With DD-PBE0, we obtain for Bi6Ca4O13 [Pm] a theoretical widest gap near the Fermi level of 3.423 eV and a theoretical gap between filled and empty levels of 3.423 eV. Experiment gives Bi6Ca4O13 (Amm2) a band gap of 2.82 eV (powder, diffuse reflectance).
With r2SCAN meta-GGA, we obtain for P substituting for Se (site 3 of 3) in Mg4Zn4S5Se3 [P3m1] (1 in 9) a theoretical widest gap near the Fermi level of 1.863 eV and a theoretical gap between filled and empty levels of 0.000 eV.
With optB86b-vdW+U, we obtain for the point defect Gd_Y in hexagonal Y2O3 [P-3m1] (substituted fraction x = 1/18) a theoretical widest gap near the Fermi level of 4.175 eV and a theoretical gap between filled and empty levels of 4.175 eV. In the lab, undoped Y2O3 (cubic, Ia-3) shows a band gap of 5.6 eV.
With HSE06 hybrid DFT, we obtain for the point defect Br_F (site 1 of 3) in MnSrF5 [C2/c] (substituted fraction x = 1/20) (remark: not the ground state; doubtful) a theoretical widest gap near the Fermi level of 2.956 eV.